rev-vdW-DF2 run on tungsten titanium molybdenum telluride (WTiMo2Te8) (Cm), +1.5% biaxial strain in the (100) plane finished: near-Fermi-level density of states (DOS, window half-width ≈ 0.4 eV) = 0.421 states/eV per atom, average in-plane stress (tensile positive) = 1.810 GPa
MACE-MPA-0+D3(BJ) (machine-learned potential) run on sodium yttrium copper sulfide (NaY2CuS4) (Cmcm), +1.5% uniaxial strain along [001] finished: E_strained − E_unstrained = 1.290 meV/atom, longitudinal stress in uniaxial tension (+) or compression (−) = 1.316 GPa
PET-OMAD-S (machine-learned potential) run on ordered Ba0.5Sr0.5HfO3 (Fm-3m), -1.5% biaxial strain in the (001) plane finished: atomic volume = 13.7 Å3/atom
GGA-PBE run on lutetium cobalt boride (LuCo3B2) (P6/mmm), on the lattice of LuOs3B2 finished: magnetization M = 0.12 μ_B/atom
GGA-PBEsol run on indium selenide (In6Se7) (P21/m), +1% uniaxial strain along [100] finished: E_strained − E_unstrained = 0.409 meV/atom, longitudinal stress in uniaxial tension (+) or compression (−) = 0.523 GPa
MACE-MPA-0 (machine-learned potential) run on ordered Mg0.4Zn0.6O (R3m), -3% biaxial strain in the (10-10) plane, other dimensions held finished: E_strained − E_unstrained = 21.01 meV/atom, average in-plane stress (tensile positive) = -9.634 GPa
RPBE run on γ-manganese(II) selenide (remark: not the ground state) finished: magnetization M = 2.50 μ_B/atom
GGA-PBE run on TaW2Mo3C6 (P3m1) finished: near-Fermi-level density of states (DOS, window half-width ≈ 0.4 eV) = 0.289 states/eV per atom
HSE06@PBE run on Ge2SiN4 (P21/m), +0.8% biaxial strain in the (001) plane finished: calculated lowest direct bandgap = 4.612 eV
HSEsol run on σ-nickel diphosphate, +1% biaxial strain in the (001) plane (remark: not the ground state) finished: largest local magnetic moment (spin contribution) = 1.758 μB
PET-MAD-S 1.6 (machine-learned potential) run on ordered Sc0.75In0.25N (P4/mmm), +1% uniaxial strain along [100] finished: atomic volume = 11.7 Å3/atom
PBEsol+D3(BJ) run on Pb3ZnS3Se (Pm) (remark: doubtful: it includes the strain energy of another functional's geometry) finished: formation enthalpy = -0.41 eV/atom
GGA-PBEsol run on Li-Mg-Bi compound Li2MgBi (P4/mmm) finished: near-Fermi-level density of states (DOS, window half-width ≈ 0.2 eV) = 0.252 states/eV per atom, mean Fermi velocity ⟨vF⟩ = 8.272 10⁵ m/s
GGA-PBE run on L10 iron platinum finished: atomic volume = 14.0 Å3/atom; vs measured: volume 13.70 Å³/atom (diffraction)
revPBE run on soda ash (C2/m), +1% uniaxial strain along [001] finished: calculated VBM–CBM gap = 4.32 eV
PET-OMat-S (machine-learned potential) run on lithium bismuth niobium selenide (Li2BiNbSe6) (P4/m) finished: minimum optical phonon frequency ω_min at the Γ point (imaginary modes negative) = -197.3 cm-1
rVV10 run on Mn2PBr (P3m1) finished: formation enthalpy = -0.18 eV/atom
GGA-PBEsol run on ordered InP0.5As0.5 (P3m1) finished: formation enthalpy = -0.21 eV/atom
PW91 run on barium cobalt nickel arsenide (BaCoNiAs2) (I-4m2) (remark: doubtful) finished: magnetization M = 0.20 μ_B/atom
HSE06+D3(BJ)-ATM run on Y6InAlN8 (C2/m), -0.75% uniaxial strain along [100] finished: calculated lowest direct bandgap = 1.815 eV
PET-OMat-S (machine-learned potential) run on ZrTi3Si3Ge (Pm), -0.8% biaxial strain in the (001) plane finished: atomic volume = 15.9 Å3/atom
GW (G₀W₀@PBEsol) run on MgSiN2 (R3m) finished: calculated lowest direct bandgap = 2.952 eV; vs measured: MgSiN2 (Pna21): smallest direct gap 6.35 eV (film, optical transmittance)
GGA-PBEsol run on CSi3 (R3) finished: atomic volume = 14.5 Å3/atom
GGA-PBE run on vanadium tin antimonide (V6SnSb) (Pm-3) finished: cell parameter a = 4.948 Å, density = 7.487 g/cc, avg. NN distance rNN = 2.511 Å, d_min(V–first shell) = 2.426 Å, distance from V to its farthest first-shell neighbor = 3.030 Å
GW (G₀W₀@PBEsol) run on YAl3N4 (P3m1) finished: calculated lowest direct bandgap = 3.687 eV
GGA-PBEsol run on Ru-Ir compound RuIr (P-3m1) finished: near-Fermi-level density of states (DOS, window half-width ≈ 0.2 eV) = 0.859 states/eV per atom, mean Fermi velocity ⟨vF⟩ = 5.318 10⁵ m/s, direction-averaged Drude plasma frequency = 7.962 eV, ab-plane unscreened plasma frequency = 8.392 eV, ωp ∥ c = 7.024 eV, direction-averaged resistivity scaling figure of merit (ρ0λ) = 5.170 10⁻¹⁶ Ω m²
GGA-PBE run on Cu-Al compound CuAl (Pm-3m) finished: near-Fermi-level density of states (DOS, window half-width ≈ 0.2 eV) = 0.343 states/eV per atom, mean Fermi velocity ⟨vF⟩ = 8.944 10⁵ m/s
PBE+D3 run on wurtzite GaN (P63mc) finished: minimum optical phonon frequency ω_min at the Γ point (imaginary modes negative) = 132.7 cm-1
PET-OMat-S (machine-learned potential) run on AuSbO2 (R-3m) finished: elastic modulus C44 = 1.45 GPa, VRH Poisson's ratio = 0.446
GGA-PBEsol run on HfGe2Si3N8 (Pm) (remark: doubtful) finished: reciprocal of the direction-averaged inverse hole effective mass = 1.389 m₀
r2SCAN+D3(BJ) run on ordered Bi2Se1.5Te1.5 (P2/m) finished: reciprocal of the direction-averaged inverse hole effective mass = 0.102 m₀
GGA-PBEsol run on sodium lanthanum tin oxide (NaLaSn2O6) (Imm2) (remark: doubtful) finished: reciprocal of the direction-averaged inverse hole effective mass = 1.774 m₀